[PBEsol] ZrTaNb4N6 (P3m1): volume per atom = 10.6 Å³/atom
[SevenNet-0 (machine-learned potential)] InAlZnO4 (R3m), -1% equibiaxial strain in (0001): elastic strain energy = 1.887 meV atom⁻¹, average in-plane normal stress (+ tensile, − compressive) = -2.627 GPa
[r2SCAN] Ge4Si5C5 (Cm), -2.4% [100] uniaxial strain: calculated energy band gap = 0.00 eV
[PBEsol] ZnSn4S5 (I4/mmm): enthalpy of formation = -0.45 eV/atom
[r2SCAN] SnCdO2 (Cm), Cm-ordered, unlike-pair fraction 33% (remark: doubtful: it includes the strain energy of another functional's geometry): energy difference ΔE with respect to the Cm arrangement having 100% dissimilar-atom pairs = 103.3 meV atom⁻¹
[PBE] TaVNb2S8, sheet, -2.4% biaxial strain in its plane: magnetic moment per atom = 0.08 μ_B/atom
[r2SCAN] In6P5As (C222), -1.6% equibiaxial strain in (001): calculated minimum direct band gap = 0.884 eV
[SevenNet-l3i5 (machine-learned potential)] W4Ag3 (Fmm2): lowest ω_opt(Γ) (< 0 if imaginary) = -48.60 cm⁻¹
[MS2] LuTaO4 (P21) (remark: doubtful: it includes the strain energy of another functional's geometry): enthalpy of formation = -3.39 eV/atom
[PET-OMAD-S (machine-learned potential)] Ti3MoN2 (Imm2), -1% biaxial strain in the (001) plane: elastic strain energy = 3.195 meV atom⁻¹, average in-plane normal stress (+ tensile, − compressive) = -4.340 GPa
[GFN1-xTB (tight binding)] Sn6Ge3Si (R3m): modulus of rigidity (Hill average) = 14.79 GPa, VRH Young's modulus = 40.87 GPa, C11 = 78.79 GPa, C12 = 48.22 GPa, C13 = 42.86 GPa, C33 = 91.67 GPa
[PBEsol] In2PAs (I-42d): B0 = 61 GPa
[PBEsol] W3AlC2 (P63/mmc): volume per atom = 12.3 Å³/atom
[GW (G0W0@PBE)] CaMgFeH6 (F-43m), -0.75% equibiaxial strain in (110): calculated minimum direct band gap = 2.644 eV
[PET-OMat-S (machine-learned potential)] HfTiVN3 (I4mm): lowest ω_opt(Γ) (< 0 if imaginary) = 136.2 cm⁻¹
[PBEsol] ZrSiO4 (Pmc21): calculated energy band gap = 3.03 eV; vs experiment: ZrSiO4 (I41/amd): band gap = 7.1 eV (estimate from synchrotron-excited luminescence spectra)